Calculated properties

| Compound | Symmetry | Case | Method | Cell volume per atom [Å3/atom] | experiment |
|---|---|---|---|---|---|
| Nb | Im-3m | +1% biaxial strain in the (001) plane | GFN1-xTB (tight binding) | 19.2 | unstrained Nb (Im-3m): volume = 17.98 Å³/atom (diffraction) |